PBE+U gives monoclinic V2RhMoO8 (C2/m) an atomic volume of 12.4 Å3/atom.

PET-MAD-S 1.6+D3(BJ) (machine-learned potential) predicts that GaAl2P3 (C222) has an atomic volume of 20.1 Å3/atom.

MACE-MPA-0 (machine-learned potential) gives hexagonal NaLiS2 (P6_3/mmc) an atomic volume of 19.7 Å3/atom.

r²SCAN gives alpha-magnesium sulphate (uniaxially strained by -2.25% along [010]) an atomic volume of 10.8 Å3/atom. Measurements on unstrained MgSO4 (Cmcm) find a volume of 10.96 Å³/atom (4 K, diffraction).

GGA-PBEsol predicts that hexagonal HfRhGe (P-62m) (at 2 GPa) has an atomic volume of 16.0 Å3/atom.

PET-OMAD-S+D3(BJ) (machine-learned potential) gives WMoS2Se2 (P-6m2) (+0.5% biaxial strain in the (0001) plane) an atomic volume of 17.6 Å3/atom.

GGA-PBE predicts that Mg4CBr4 (I4/mmm) has an atomic volume of 20.3 Å3/atom.

GGA-PBEsol gives Co4GeSi3 (R3) an atomic volume of 10.9 Å3/atom.